Simulation summary

DFT-r2SCAN predicts that ZrW₂Fe₉ (space group R3̄m) has a volume per atom of 13.2 A^3/atom.
DFT-r2SCAN gives LaPtTl (space group P-62m) a volume per atom of 24.6 A^3/atom.
DFT-r2SCAN gives Hf₄Ru₃Zn (space group Pmmm) a volume per atom of 17.1 A^3/atom.
DFT-r2SCAN gives CuHPO₃·2H₂O (space group P2₁2₁2₁) a volume per atom of 9.1 A^3/atom. Experimentally, CuHPO3·2H2O (P212121) has a volume of 9.20 Å³/atom (193 K, diffraction).